Simulation summary

- W5CoRu5Pt [#44]: rVV10 (remark: doubtful: it includes the strain energy of another functional's geometry) formation energy 0.0 eV per atom
- L10 iron platinum: MEAM (force field) volume per atom 13 Å³/atom; vs experiment: volume = 13.70 Å³/atom (diffraction)
- MnCo3Pd [#44]: DFT-PBEsol (remark: doubtful) lattice constant a 2.527 angstrom, cell length b 3.465 angstrom, c-axis lattice parameter 12.82 angstrom, density ρ 10.00 g/cm³, average nearest-neighbour interatomic distance 2.409 angstrom
- C8H26Al2N4 [#2]: HSE06+D3 volume per atom 8 Å³/atom
- RbHgCO3F [#187]: r2SCAN+D3(BJ) theoretical Eg 0.5 eV
- AlB2-type plutonium diboride, uniaxial strain ε = +1% along [0001]: PET-OMat-S (machine-learned potential) (remark: not the ground state) volume per atom 11 Å³/atom; vs experiment: unstrained PuB2 (P6/mmm): volume = 11.57 Å³/atom (diffraction)
- Sc4As2Se3 [#12]: DFT-PBEsol formation energy -1.4 eV per atom
- SiIBr2 [#12], lattice parameters set to GeIBr2 values: r2SCAN+D3(BJ) directional harmonic mean hole mass ⟨1/mh*⟩⁻¹ 1.751 m₀